chalcopyrite cadmium silicon diphosphide
functional: PET-OMAD-S (machine-learned potential)
lowest ω$_{opt}$(Γ) (< 0 if imaginary): 62.67 cm-1
Tr(κ$_L$)/3 at 300 K: 10.72 W/m·K
κ$_{lat}$ ⊥ c at 300 K: 11.00 W/m·K
phonon thermal conductivity along the c-axis at 300 K: 10.17 W/m·K
mean κ$_{lat}$ of the monoisotopic crystal at T = 300 K: 11.03 W/m·K
expt.: thermal conductivity = 13.6 W/(m K) (295 K)

PbZn3Te4 in P-43m
functional: AM05+U
lowest ω$_{opt}$(Γ) (< 0 if imaginary): 32.72 cm-1

Cu$_2$SnSb in P$\bar{6}$m2, hexagonal
functional: TM
atomic volume: 18.4 Å³/atom

Ge$_5$HfN$_8$ in R$\bar{3}$m, rhombohedral
functional: GGA-PBEsol
hole effective mass m$_h$* harmonically averaged over directions: 0.393 m0
G$_{Hill}$: 136.1 GPa
modulus of elasticity (Hill average): 336.8 GPa
C11: 433.6 GPa
C12: 129.1 GPa

NbW$_5$Mo$_2$ in I4/mmm, tetragonal
functional: HSE
K$_0$: 305 GPa

ScAlN$_2$ in P4/mmm, tetragonal, at 3 GPa
functional: r²SCAN
remark: without LO-TO splitting
highest-frequency Γ mode without LO–TO splitting: 666 cm-1

WSiGe in P3212
functional: LDA
atomic volume: 13.9 Å³/atom

TaTiPd$_4$Zn$_2$ in Cmmm, orthorhombic
functional: optPBE-vdW
atomic volume: 15.3 Å³/atom

BaZrPb2O6 in P4mm
functional: HSE
mass per unit volume: 8.159 g/cm^3
mean nearest-neighbour distance: 2.211 Å
a: 4.206 Å
cell length c: 8.500 Å
Zr-site bond distance averaged over the first neighbor shell: 2.009 Å

CdZnS$_2$ in P6$_3$mc, hexagonal
functional: PET-MAD-S 1.6 (machine-learned potential)
atomic volume: 22.4 Å³/atom

tellurium disulfide (TeS$_2$) in R$\bar{3}$m, rhombohedral, +3.6% uniaxial strain along [11-20], other dimensions held
functional: r2SCAN+D3(BJ)
energy relative to the unstrained structure: 9.268 meV per atom
applied uniaxial stress (σ > 0 for tension): 3.288 GPa

iridium (Ir) in R$\bar{3}$m, rhombohedral
functional: GFN1-xTB (tight binding)
lowest ω$_{opt}$(Γ) (< 0 if imaginary): 54.89 cm-1

Co$_4$GeSi in P4/mmm, tetragonal, on the lattice of Pt4GeSi
functional: PBEsol+DMFT
highest long-lived on-site d-electron moment in the paramagnetic (PM) phase: 0.788 Bohr magnetons
largest unscreened (instantaneous) d-shell local moment: 1.592 Bohr magnetons
effective mass enhancement: 2.593

HfMoB$_4$ in P6/mmm, hexagonal
functional: LDA
density of electronic states g(E) within roughly 0.2 eV on either side of the Fermi level: 0.353 states/eV per atom

Na$_2$GeN$_2$ in I4/mmm, tetragonal
functional: GGA-PBEsol
formation energy per atom: 0.12 eV per atom

Ba2Al2O5 in C2/m
functional: r²SCAN
formation energy per atom: -3.10 eV per atom

CuNbO3 in R-3
functional: GGA-PBEsol
remark: doubtful
ε$_∞$ (isotropic average): 10.83
polarization-averaged long-wavelength refractive index: 3.291

magnesium carbodiimide (MgCN$_2$) in R$\bar{3}$m, rhombohedral, +1% uniaxial strain along [0001]
functional: DD-r2SCANH
calculated electronic band gap: 6.46 eV

Na$_2$ZnSnCl$_6$ in R3, rhombohedral
functional: r²SCAN
hole effective mass m$_h$* harmonically averaged over directions: 1.543 m0

BaMgAl in I4/mmm
functional: r2SCAN+SOC
density of electronic states g(E) within roughly 0.2 eV on either side of the Fermi level: 0.635 states/eV per atom

ZrTi$_3$Cu$_4$ in P4mm, tetragonal
functional: GGA-PBEsol
lowest ω$_{opt}$(Γ) (< 0 if imaginary): 47.74 cm-1
phonon-limited basal-plane resistivity at 300 K: 19.57 micro-ohm cm
300 K lattice-scattering resistivity along c: 22.15 micro-ohm cm
average distance an electron travels between collisions at 300 K: 6.042 nm

Sc$_4$PdAg$_3$ in P4/mmm, tetragonal
functional: vdW-DF3-opt1
formation energy per atom: -0.48 eV per atom

tantalum(III) nitride (TaN) in I4$_1$md, tetragonal
functional: r²SCAN
calculated electronic band gap: 0.74 eV
expt.: TaN (ε, hexagonal B35): band gap = 0 eV (a metal, no gap)

HfPd$_3$Zn$_2$ in P4/mmm, tetragonal
functional: optB86b-vdW
density of electronic states g(E) within roughly 0.2 eV on either side of the Fermi level: 0.437 states/eV per atom